DFT results

TaW2N3 (I4/mmm), on the lattice of TaNb2N3 | PBE | calculated band gap E_g: 0.00 eV
Ag2PdSn (Pmmn), on the lattice of Ag2NiSn | PBE | calculated band gap E_g: 0.00 eV
CuPt-ordered Ga₂PAs, cell parameters taken from Al₂PAs | LDA | calculated band gap E_g: 0.86 eV; vs observed: unstrained Ga2PAs (alloy, F-43m): band gap 2.0 eV (300 K)
double perovskite LiBa₂ReO₆ | GW (G0W0@PBE) | calculated band gap E_g: 3.38 eV
tetragonal CaRuO₃ (calcium ruthenium trioxide) (I4/mcm) | PBE | calculated band gap E_g: 0.00 eV; vs observed: CaRuO3 (Pnma): band gap 0 eV (a metal, no gap)
Al6PAs2Sb3 (P3m1), +2.25% biaxial strain in the (0001) plane | PBE0 | calculated band gap E_g: 1.67 eV
hexagonal ZnSnSeTe (P6̄m2) | HSEsol | calculated band gap E_g: 0.71 eV
monoclinic Cu₂CdHfO₄ (C2/m), +1% (001) biaxial strain | PBE | calculated band gap E_g: 1.18 eV
trigonal HfZrTiSe₆ (P3m1) | SCAN | calculated band gap E_g: 0.00 eV
BaSrTi2O6 (Imm2) | r2SCAN | calculated band gap E_g: 2.44 eV; vs observed: Ba0.5Sr0.5TiO3 (alloy, Pm-3m): optical gap 3.05 eV (film, spin-coated at 5500 rpm on Si, annealed at 850 C, Tauc plot from reflectance)
monoclinic Pt₈GeSi₃ (Pm), cell parameters taken from Ni₈GeSi₃ | PW91 | calculated band gap E_g: 0.00 eV
trigonal YLuO₃ (P3m1), -2% (0001) biaxial strain | SCAN | calculated band gap E_g: 4.77 eV
trigonal HfSnSe₄ (P3̄m1) | HSE06@PBE | calculated band gap E_g: 0.97 eV
tetragonal Cs₂LiInCl₄ (P4mm) | HSE06 | calculated band gap E_g: 3.79 eV
monoclinic La₂Mn₃Ir₃Ge₄ (P2/m), +1.5% (001) biaxial strain | PBEsol | calculated band gap E_g: 0.00 eV
orthorhombic Ba₂SrTi₃O₉ (Cmmm) | LAK | calculated band gap E_g: 2.33 eV